DFT results

When Sc6Ni5Pt in No. 65 is calculated with r2SCAN, the elastic constant (C11) is 189 GPa, the elastic constant (C12) is 84.7 GPa, the elastic constant (C13) is 92.9 GPa, the elastic constant (C22) is 188 GPa, the elastic constant (C23) is 91.6 GPa and the elastic constant (C33) is 181 GPa.

We ran r2SCAN on Sc3Nb2WC6 in No. 12 and found that its absorption of a small sphere in water (400 to 700 nm) is 15 μm²/μm³ and its absorption of a small sphere in water (700 to 1350 nm) is 6.4 μm²/μm³.

We ran r2SCAN on Zr3Ru2 in P4/mmm and found that its permittivity at 633 nm (ε1) is 3.0 and its permittivity at 633 nm (ε2) is 26.

We ran r2SCAN on Sc5Se2 in No. 15 and found that its interband ε2 (0.5 eV) is 54, its interband ε2 (0.75 eV) is 37, its interband ε2 (1 eV) is 26, its interband ε2 (1.25 eV) is 21, its interband ε2 (1.5 eV) is 16 and its interband ε2 (2 eV) is 12.

When MgAu6Zn8 in No. 148 is calculated with r2SCAN, the plasma frequency is 6.45 eV, the rms Fermi velocity is 9.48 ×10⁵ m/s, the resistivity times mean free path is 11.9 ×10⁻¹⁶ Ω m², the lowest plasma frequency is 6.37 eV, the highest plasma frequency is 6.63 eV and the resistivity times mean free path along best axis is 10.9 ×10⁻¹⁶ Ω m².

When Ti6TaNb2 in No. 72 is calculated with r2SCAN, the volume is 17.7 Å³/atom.

We ran r2SCAN on RhAg2Au8 in No. 12 and found that its mean Bader basin volume (Rh) is 15.9 Å³, its mean Bader basin volume (Ag) is 14.9 Å³ and its mean Bader basin volume (Au) is 17.8 Å³.

When Y2NiAl8 in P4/mmm is calculated with r2SCAN, the nearest neighbours (Ni–Al) is 2.48 Å, the nearest neighbours (Al–Al) is 2.61 Å and the nearest neighbours (Y–Al) is 2.97 Å.

We ran r2SCAN on Hf2NiAu3Al2 in No. 156 and found that its energy of formation is -0.57 eV/atom.

When V2CrB6 in No. 191 is calculated with r2SCAN (remark: metallic, and in good metals electrons carry most of the heat), the bulk over shear modulus is 1.15, the longitudinal sound speed is 10.6 km/s, the transverse sound speed is 6.76 km/s, the mean sound speed is 7.43 km/s, the Debye temperature is 1117 K and the minimum lattice thermal conductivity is 3.4 W/(m K).

We ran r2SCAN on Y2MgZn6 in No. 164 and found that its states at the Fermi level per eV per atom of its element (Y 4d) is 1.53 and its states at the Fermi level per eV per atom of its element (Zn 3d) is 0.011.

When LiHg2AlS4 in I-4 is calculated with r2SCAN, the electron mass (in the ab plane) is 0.25 m_e and the electron mass (along c) is 0.31 m_e.

We ran r2SCAN on Ba2YAuO6 in No. 225 and found that its mean electron mass is 0.56 m_e.

We ran r2SCAN on La2CoSi2 in No. 12 and found that its energy of formation is -0.63 eV/atom.

We ran r2SCAN on SrPtZnAl2 in No. 107 and found that its volume is 20.3 Å³/atom.

When B11 ZrAg is calculated with r2SCAN, the unscreened plasma energy of free electrons is 4.18 eV, the least unscreened plasma energy over polarisations is 3.76 eV, the lowest plasmon is 11.31 eV, the plasmonic quality −ε1/ε2 at 633 nm is 0.17, the sunlight absorbed by an opaque piece is 39 % and the daylight through a 10 nm film is 18 %.

We ran r2SCAN on InTa4S8 in No. 194 and found that its reflectance (450 nm) is 29 %, its reflectance (550 nm) is 26 %, its reflectance (633 nm) is 22 % and its reflectance (650 nm) is 21 %.

When MgSn3Br2Cl6 in No. 12 is calculated with r²SCAN+rVV10, the volume is 28.9 Å³/atom.

We ran r2SCAN on Ag3CrTi3S8 in No. 166 and found that its plasma frequency is 1.65 eV, its rms Fermi velocity is 3.05 ×10⁵ m/s, its resistivity times mean free path is 56.8 ×10⁻¹⁶ Ω m², its lowest plasma frequency is 0.58 eV, its highest plasma frequency is 1.97 eV and its resistivity times mean free path along best axis is 39.7 ×10⁻¹⁶ Ω m².

When Na6VI8 in Fm-3m is calculated with r²SCAN+U+rVV10, the energy above hull is 15 meV/atom, the density is 3.94 g/cm³ and the formation energy with spin-orbit coupling is -1.301 eV/atom.

When Fe3Ni2 in R-3m is calculated with r2SCAN, the states at the Fermi level is 1.00 per eV per atom.

When Sc4SeS4 in No. 12 is calculated with r2SCAN, the shear modulus is 48.8 GPa, the Young's modulus is 120 GPa, the Poisson ratio is 0.23, the density is 3.52 g/cm³, the hydrostatic bulk modulus is 72.5 GPa and the universal anisotropy index is 0.49.

When Ba2Mg12Zn7 in No. 174 is calculated with r2SCAN, the volume is 22.8 Å³/atom.

When Na2Mn(CO3)(PO4) in No. 11 is calculated with HSE06, the calculated band gap is 2.34 eV.

We ran r2SCAN on LaCuZnAs2 in No. 156 and found that its bulk modulus is 80 GPa.

We ran r²SCAN+rVV10 on Ba2InGa2As4 in C2/m and found that its interband ε2 (3 eV) is 14 and its interband ε2 (5 eV) is 12.

When FeRh6Pt in No. 123 is calculated with r2SCAN, the log moment slope with log volume is 0.50 and the hydrostatic bulk modulus is 261 GPa.

We ran r²SCAN+U on Cs2NiPd3F12 in C2/m and found that its mean electron mass is 9.90 m_e.

When La5In in Cmmm is calculated with r2SCAN, the electrons per atom (filled shells, La 5d) is 2.3, the band centre from the Fermi level (filled shells, La 5d) is -0.93 eV, the electrons per atom (filled shells, La 4f) is 0.1, the band centre from the Fermi level (filled shells, La 4f) is -0.61 eV, the electrons per atom (filled shells, In 5s) is 1.2 and the band centre from the Fermi level (filled shells, In 5s) is -5.20 eV.

We ran r2SCAN on ZrGa3 in No. 221 and found that its interband ε2 (3 eV) is 17 and its interband ε2 (5 eV) is 12.

We ran HSE06 on HfS3 in Cmcm and found that its calculated least direct gap is 1.79 eV, its calculated band gap with spin-orbit coupling is 1.79 eV and its calculated least direct gap with spin-orbit coupling is 1.79 eV. Measurements on HfS3 (ZrSe3 type, P21/m) find an optical gap of 1.95 eV (diffuse reflectance spectroscopy). Measurements on HfS3 (monoclinic ZrSe3-type, P21/m) find a smallest direct gap of 2.3 eV (nanostructure, UV-vis-NIR absorption).

We ran r2SCAN on TaPd8Al2 in No. 71 and found that its interband ε2 (0.5 eV) is 42, its interband ε2 (0.75 eV) is 32, its interband ε2 (1 eV) is 24, its interband ε2 (1.25 eV) is 23, its interband ε2 (1.5 eV) is 27 and its interband ε2 (2 eV) is 27.